{"formula": "MnZnTe2", "sg": "R3m", "xc": "PBE", "remark": "not the ground state; doubtful: it includes the strain energy of another functional's geometry", "enthalpy of formation [eV per atom]": -0.22}
{"formula": "NaBiTi2O6", "sg": "C2/m", "xc": "LDA", "remark": "doubtful: it includes the strain energy of another functional's geometry", "enthalpy of formation [eV per atom]": -2.65}
{"formula": "ZrGe2SiO8", "sg": "P3", "xc": "PBEsol", "enthalpy of formation [eV per atom]": -2.33}
{"formula": "K2FeGaF7", "sg": "Imma", "xc": "PBE+U", "enthalpy of formation [eV per atom]": -2.96}
{"formula": "Zn5Hg2SeTe6", "sg": "Imm2", "xc": "PBE+D4", "remark": "doubtful: it includes the strain energy of another functional's geometry", "enthalpy of formation [eV per atom]": -0.33}
{"formula": "La2RuBiO6", "sg": "Fm-3m", "xc": "AM05", "remark": "doubtful: it includes the strain energy of another functional's geometry", "enthalpy of formation [eV per atom]": -1.78}
{"formula": "GeSi3", "sg": "P3m1", "xc": "LAK", "enthalpy of formation [eV per atom]": 0.04}
{"formula": "Cs2Pb2Cl5Br", "sg": "Cmmm", "xc": "PW91", "remark": "doubtful: it includes the strain energy of another functional's geometry", "enthalpy of formation [eV per atom]": -1.54}
{"formula": "Sn2SSe", "case": "sheet", "xc": "PBE", "enthalpy of formation [eV per atom]": -0.39}
{"formula": "CsI3", "sg": "I4/mmm", "xc": "PET-OMAD-S (machine-learned potential)", "remark": "doubtful: it includes the strain energy of another functional's geometry", "enthalpy of formation [eV per atom]": -0.77, "experimental value": "CsI3 (Pnma): formation enthalpy = -361.9 kJ/mol (298.15 K, National Bureau of Standards evaluation of measurements)"}
{"formula": "Na4CoAl2O6", "sg": "Pnnm", "xc": "PBE+U", "enthalpy of formation [eV per atom]": -2.04}
{"formula": "Eu3Fe6Ga2", "sg": "Im-3m", "xc": "PBE+U", "enthalpy of formation [eV per atom]": 0.09}